* Ge₂LaRu₂ [I4/mmm], at a pressure of 8 GPa: DFT-PBE density of states within about 0.2 eV of the Fermi energy 0.457 states/eV per atom
* Ta3NbN4 [C2], +3.38% shear strain between [010] and [100]: DFT-PBEsol (remark: doubtful) electron band mass 0.49 mₑ
* cubic BTO: PET-MAD-S 1.6+D3(BJ) (machine-learned potential) volume per atom 12.6 A^3/atom; vs experiment: volume = 12.89 Å³/atom (diffraction)
* Zn4PTe2Br [Pmm2]: PET-MAD-S 1.6 (machine-learned potential) (remark: without LO-TO splitting) maximum zone-center phonon frequency (no LO-TO splitting) 363 1/cm
* RhRu₁₁ [Amm2]: DFT-r2SCAN density of states within about 0.4 eV of the Fermi energy 0.805 states/eV per atom
* ZrNbPd2Si4 [Pm]: DFT-PBEsol volume per atom 15.5 A^3/atom
* HgPb₃Se₄ [R3̄m]: DFT-PBE hole effective mass (harmonic mean over directions) 0.599 mₑ
* MgZnAsCl [P3m1]: LAK formation energy -0.74 eV per atom
* CN₂Ta₃ [Imm2], Imm2 ordered phase, 50% dissimilar pairs: DFT-PBEsol volume per atom 10.8 A^3/atom
* AuCl₆Cs₂Mn [P3̄m1], at a pressure of 6 GPa: DFT-PBE unit-cell parameter a 6.821 Å, lattice constant c 5.954 Å, ρ_calc 5.055 g/cc, mean nearest-neighbour (NN) spacing 2.653 Å, shortest Au–neighbor distance in the first coordination shell 2.620 Å, distance from gold to the furthest atom in its first coordination sphere 2.620 Å
* platinum diselenide [P3̄m1], constrained to the PtS₂ lattice: vdW-DF-cx density of states within about 0.2 eV of the Fermi energy 0.277 states/eV per atom, Voigt–Reuss–Hill shear modulus 59.97 GPa, VRH Young's modulus 161.2 GPa, stiffness matrix element C11 294.1 GPa, stiffness matrix element C12 140.0 GPa, stiffness matrix element C13 144.7 GPa
* iron(II) sulfide, freestanding sheet, ε_yy = +1.5%, other strain components zero, y in-plane and ⊥ shortest lattice vector: DFT (LDA) vacuum work function 5.08 eV
* hexagonal dicobalt germanide, at a pressure of 8 GPa: DFT-PBEsol density of states within about 0.2 eV of the Fermi energy 1.051 states/eV per atom
* InO₈Si₂Ta [I4̄m2]: SevenNet-0 (machine-learned potential) Voigt–Reuss–Hill shear modulus 81.91 GPa, VRH Young's modulus 218.0 GPa, stiffness matrix element C11 374.6 GPa, stiffness matrix element C12 88.55 GPa, stiffness matrix element C13 151.8 GPa, stiffness matrix element C33 417.1 GPa
* ZrTiO4 [Pc], -3.6% biaxial strain in the (010) plane, other dimensions held: DFT (LDA) energy relative to the unstrained structure 48.18 meV per atom, average in-plane stress (tensile positive) -21.72 GPa
* Hf3Se5Te, sheet, +1.6% uniaxial strain along a shortest lattice vector: HSE06@PBE computed E_g^dir 2.095 eV
* mercury telluride [P6₃/mmc]: DFT (LDA) (remark: doubtful) density of states within about 0.2 eV of the Fermi energy 0.402 states/eV per atom
* AlAsCr₂ [P2₁], ε_biax = -3% in the (100) plane: DFT-PBEsol magnetic moment 0.03 μB per atom
* AlIn₂N₆Sc₃ [C2/m], +3% equibiaxial strain in (001), other strain components zero: DFT (LDA) hole effective mass (harmonic mean over directions) 0.604 mₑ
* Co₃Fe₂Pd₃ [P4̄m2], constrained to the Fe₂Co₃Ni₃ lattice: DFT-PBE magnetic moment 1.44 μB per atom
* Co₃MnNb₂ [P6₃/mmc]: DFT-PBEsol ρ_calc 9.313 g/cc, mean nearest-neighbour (NN) spacing 2.482 Å, unit-cell parameter a 4.748 Å, lattice constant c 7.627 Å, Mn-site bond length averaged over the 6 nearest neighbours 2.360 Å
* CuSiO3 [R32]: MACE-MPA-0 (machine-learned potential) formation energy -1.77 eV per atom
* ordered InGa₀.₅Al₀.₅O₃ [Cm], +4.5% equibiaxial strain in (001), other strain components zero: DFT-PBEsol mean nearest-neighbour (NN) spacing 1.985 Å, shortest In–neighbor distance in the first coordination shell 2.051 Å, distance from indium to the furthest atom in its first coordination sphere 2.296 Å
* TaNbP2 [Imm2]: DFT-r2SCAN Voigt–Reuss–Hill shear modulus 112.5 GPa, VRH Young's modulus 285.2 GPa, ν_VRH 0.267, longitudinal wave velocity of the polycrystalline aggregate 6.348 km/s, aggregate shear-wave velocity V_S 3.577 km/s, elastic Debye temperature θ_D 471.6 K